Calculated properties

| Compound | Symmetry | Case | expt. | Functional | Result |
|---|---|---|---|---|---|
| 9R-zinc(II) sulfide | - | - | ZnS (phase not stated): longitudinal speed of sound 5.51 km/s; ZnS (sphalerite, F-43m): Poisson's ratio 0.29 (CVD material), transverse speed of sound 2.56 km/s (mean value for mineral); ZnS (zincblende, F-43m): Debye temperature 300 K (300 K) | r2SCAN | elastic modulus C33 149.8 GPa; elastic modulus C44 30.08 GPa; polycrystalline Poisson's ratio ν (Hill average) 0.304; v_L (polycrystal) 5.514 km s⁻¹; transverse acoustic velocity v_T in polycrystalline form 2.928 km s⁻¹; Debye temperature from elastic constants 361.4 K |
| chalcopyrite cadmium tin diphosphide | I-42d | biaxial ε_∥ = -1%, (100) plane | unstrained CdSnP2 (I-42d): band gap 1.17 eV | PBEsol | theoretical lowest direct bandgap 0.379 eV |
| TiSn2Te6 | R-3 | R3 ordering, 33% unlike pairs | - | r²SCAN+D3(BJ) | cell volume per atom 30.4 Å³ per atom |
| Mg3HfTi2Ag6 | Cmmm | uniaxially strained by +1% along [100] | - | HSE06 | theoretical band gap 0.00 eV |